Computed values

1. tetragonal Ba3Zr2SnO9 (P4/mmm): rigid-ion Morse (force field) single-crystal elastic constant C44 87.12 GPa, ν_VRH 0.254, longitudinal sound speed in the polycrystalline material 6.851 km s⁻¹, speed of sound (shear waves, polycrystal) 3.934 km s⁻¹, θ_D from elastic constants 532.9 K
2. tetragonal Ba2InNbO6 (barium indium niobate) (P4/mmm): r2SCAN (remark: doubtful: it includes the strain energy of another functional's geometry) formation energy per atom -2.82 eV/atom
3. rhombohedral Ti2Pd2AlP (R3m): PET-OMat-S (machine-learned potential) (remark: without LO-TO splitting) highest optical phonon frequency at Γ 321 cm⁻¹
4. TaN (P-62m): LDA incompressibility 346 GPa [lab value: bulk modulus = 288 GPa (powder, synchrotron X-ray diffraction in a diamond anvil cell)]
5. anatase TiO2 (I41/amd), +3% biaxial strain in the (001) plane: PBEsol average electronic part of the relative permittivity 6.810, mean long-wavelength refractive index 2.610, optical anisotropy Δn (n_e − n_o) -0.079 [lab value: unstrained TiO2 (anatase, I41/amd): electronic permittivity = 6.25 (single crystal, from square of refractive index), refractive index = 2.5, size of the birefringence = 0.073 (at 589 nm, uniaxial negative)]
6. CdSnO2 (P4mm), at 1 GPa: r2SCAN+rVV10 calculated band gap E_g 0.50 eV
7. monoclinic Ti3GeO8 (Pm), -2% [010] uniaxial strain: PET-OMAD-S (machine-learned potential) volume per atom 15.9 Å3/atom
8. cubic TiPtAl2 (Fm-3m): PBE single-crystal elastic constant C12 119.7 GPa, single-crystal elastic constant C44 76.53 GPa, maximum local spin moment 1.360 Bohr magnetons, ν_VRH 0.331, longitudinal sound speed in the polycrystalline material 5.115 km s⁻¹, speed of sound (shear waves, polycrystal) 2.572 km s⁻¹
9. rhombohedral Y5Ga2N7 (R3m): PET-OMat-S (machine-learned potential) incompressibility 112 GPa
10. monoclinic InGe2TaTe8 (Cm), +0.75% [010] uniaxial strain: PBE+D3(BJ) volume per atom 28.3 Å3/atom
11. MnBi (P63/mmc), -2.25% biaxial strain in the (11-20) plane: revTPSS mean density of states in a window of roughly ±0.2 eV centred on E_F 0.502 states/eV per atom, mean carrier speed at the Fermi energy 5.348 10⁵ m/s, spin polarisation near the Fermi level 0.77 %, maximum local spin moment 3.336 Bohr magnetons [lab value: MnBi (P63/mmc): ordered moment = 3.9 μB (for Mn, at 5 K, by neutron diffraction, on a single crystal)]
12. bcc molybdenum: PBE density 10.07 g/cm^3, mean nearest-neighbour distance 2.740 Å, a-axis length 3.163 Å, ⟨d_NN⟩ (Mo site, 8-fold coordination) 2.740 Å [lab value: density = 10.22 g/cm³ (at STP), a = 3.147 Å (bcc, high-purity compact metal)]
13. orthorhombic K2S3 (potassium trisulfide) (Cmc21): PET-MAD-S 1.6 (machine-learned potential) minimum optical phonon frequency ω_min at the Γ point (imaginary modes negative) 60.06 cm⁻¹
14. hexagonal Nb2GeSn (P-6m2): PBE density 8.226 g/cm^3, mean nearest-neighbour distance 2.739 Å, a-axis length 3.242 Å, unit-cell edge length c 8.364 Å, ⟨d_NN⟩ (Nb site, 4-fold coordination) 2.739 Å
15. HfZrN2Br2, nanosheet, +1.5% in-plane uniaxial strain perpendicular to the shortest lattice vector: PBEsol electron affinity χ 4.46 eV
16. monoclinic NbO2 (niobium dioxide) (C2/m), biaxial ε_∥ = +0.75%, (001) plane: PBE calculated band gap E_g 0.00 eV [lab value: unstrained NbO2 (I41/a): band gap = 0.88 eV]
17. zincblende gallium phosphide (F-43m): MACE-MPA-0 (machine-learned potential) volume per atom 20.9 Å3/atom [lab value: volume = 20.24 Å³/atom (diffraction)]
18. orthorhombic CsGaBrF2 (Imm2): PBE (remark: doubtful) harmonic mean of the directional hole effective masses 6.088 m_e
19. orthorhombic MnFeCo3Pd3 (Pmmm): LDA (remark: doubtful) magnetic moment per atom 1.24 Bohr magnetons per atom
20. tetragonal Al3P2As (I-4m2): MACE-MPA-0 (machine-learned potential) modulus of rigidity (Hill average) 42.04 GPa, Young's modulus (Voigt–Reuss–Hill average) 109.7 GPa, single-crystal elastic constant C11 159.2 GPa, single-crystal elastic constant C12 44.91 GPa, single-crystal elastic constant C13 76.21 GPa, single-crystal elastic constant C33 127.4 GPa
21. GeSiO4 (P321), at 6 GPa: HSE06@PBE calculated band gap E_g 6.16 eV
22. Li2GeMoO6 (R-3), +4.5% shear strain between [11-20] and [1-100]: PET-OMat-S (machine-learned potential) strain-induced change in total energy 6.946 meV per atom, shearing stress 4.980 GPa
23. IrPt3GeSi3 (Pm): optB88-vdW mean density of states in a window of roughly ±0.2 eV centred on E_F 0.273 states/eV per atom
24. C (Fd-3m): HSE06 calculated band gap E_g 5.28 eV [lab value: band gap = 5.45 eV (diamond, undoped)]